BaGa2Te4 (Cccm) by r²SCAN+rVV10 -> calculated dE_g^dir/d ln V 1.95 eV, modulus of hydrostatic compression 25.1 GPa
tetragonal SrGe2P2 (#105) by r2SCAN meta-GGA -> calculated dE_g^dir/d ln V 3.26 eV, modulus of hydrostatic compression 55.9 GPa
monoclinic NiWO4 (#13) by r²SCAN+U -> calculated dE_g^dir/d ln V 0.92 eV, logarithmic volume derivative of the magnetic moment 0.09, modulus of hydrostatic compression 173 GPa [measured: bulk modulus 137 GPa (monoclinic wolframite, powder, high-pressure synchrotron XRD)]
orthorhombic CsSr2Br5 (#71) by r²SCAN+rVV10 -> calculated dE_g^dir/d ln V -1.38 eV, modulus of hydrostatic compression 21.7 GPa